According to DFT-r2SCAN, orthorhombic ordered Cs$_{0.5}$Rb$_{0.5}$S in Imm2, No. 44 has a calculated electronic band gap of 2.08 eV.
At the HISS level, cubic ordered Cd$_{0.75}$Zn$_{0.25}$O in P$\bar{4}$3m, No. 215 (biaxial ε$_{∥}$ = +1%, (110) plane) shows a calculated electronic band gap of 2.01 eV. As measured, unstrained Cd0.75Zn0.25O (alloy, Fm-3m) has an optical gap of 2.8 eV.